According to DFT (PBE), tetragonal IrCuAl$_{2}$ (P4/mmm, #123) ((100)-plane biaxial strain: -2%) has a density of states within about 0.2 eV of the Fermi level of 0.313 states/eV per atom, an energy relative to the unstrained cell of 7.506 meV/atom and a mean in-plane stress, positive in tension of -4.223 GPa. According to DFT-LDA, rhombohedral TlBiS$_{2}$ (R$\bar{3}$m, #166) (-2.4% uniaxial deformation along [11$\bar{2}$0]) has an energy relative to the unstrained cell of 2.709 meV/atom and a uniaxial stress, positive in tension of -1.423 GPa. At the revTPSS level, monoclinic MgGeN$_{2}$ (P2$_{1}$/c, #14) (+2% biaxial strain in (010), no Poisson relaxation) shows a calculated band gap of 2.24 eV. Measurements on MgGeN2 (Pna21) find a band gap of 4.28 eV (film, optical transmittance). At the DFT (PBEsol) level, cubic PbSrTi$_{2}$O$_{6}$ (Fm$\bar{3}$m, #225) (+2% uniaxial deformation along [001]) shows a calculated smallest direct gap of 1.870 eV.